Simulation summary

DFT-PBEsol predicts that Ta2NiAl3 (R-3m) has a softest optical mode frequency at q = 0 (negative if unstable) of 124.4 cm-1, a phonon-limited in-plane resistivity ρ_ab at 300 K of 26.24 uOhm cm, a phonon-limited resistivity along the c axis at 300 K of 18.61 uOhm cm, an electron-phonon coupling constant λ of 0.237 and a 300 K electron mean free path of 7.230 nm. HSE06+D3(BJ) predicts that V4TeSe (Imma) has an average volume per atom of 16 Å^3/atom. Experiment gives InAgSe2 (I-42d) a volume of 27.27 Å³/atom (diffraction). PET-MAD-S 1.6 (machine-learned potential) predicts that chalcopyrite InAgSe2 has an average volume per atom of 28 Å^3/atom. DFT (r2SCAN) gives WPd3Se5 (R3) (remark: without LO-TO splitting) a highest Γ-point phonon frequency of 248 cm-1. PBE0 gives Zn2SSe (P3m1) (+2.25% uniaxial strain along [0001], other dimensions held) a computed band gap of 3.1 eV. OFR2 predicts that CdZnAt4 (P2221) has a computed band gap of 2.0 eV. DFT (r2SCAN) gives HfOsIrAl (F-43m) an average volume per atom of 15 Å^3/atom. r²SCAN+SOC predicts that ZrInF5 (Imm2) has a heat of formation of -3.3 eV/atom. DFT (r2SCAN) gives Ge3Si6C (Cm) (+3% uniaxial strain along [001]) a computed band gap of 0.2 eV. DFT (r2SCAN) gives Al4CN2O (I-42m) a cell length a of 4.391 Å, a lattice parameter c of 8.960 Å, a D_calc of 3.152 g/cm^3 and a mean nearest-neighbour distance of 1.907 Å. DFT-PBEsol gives Ga3Al3InP4Sb3 (Cm) (+1.5% biaxial strain in the (001) plane) an average volume per atom of 25 Å^3/atom. PET-OMAD-S (machine-learned potential) predicts that ZnRu2Ti3 (P4/mmm) has a heat of formation of -0.5 eV/atom. HSE12s predicts that Na4Ag2PSb (Amm2) has a computed band gap of 1.1 eV. PBEsol+U predicts that Cu3SrO4 (Cmmm) (-1.5% uniaxial strain along [010]) has a computed band gap of 0.0 eV. Experimentally, Zn3CdSe4 (alloy, F-43m) has a band gap of 2.46 eV (film, 15 K, photoluminescence). hybrid DFT (HSE06) gives Zn3CdSe4 (R3m) (+1.2% biaxial strain in the (11-20) plane) a computed band gap of 1.7 eV. As measured, unstrained HfO2 (phase not stated) has a band gap of 5.8 eV (approximate). hybrid DFT (HSE06) predicts that tetragonal HfO2 (+1.2% biaxial strain in the (100) plane) has a computed band gap of 6.3 eV.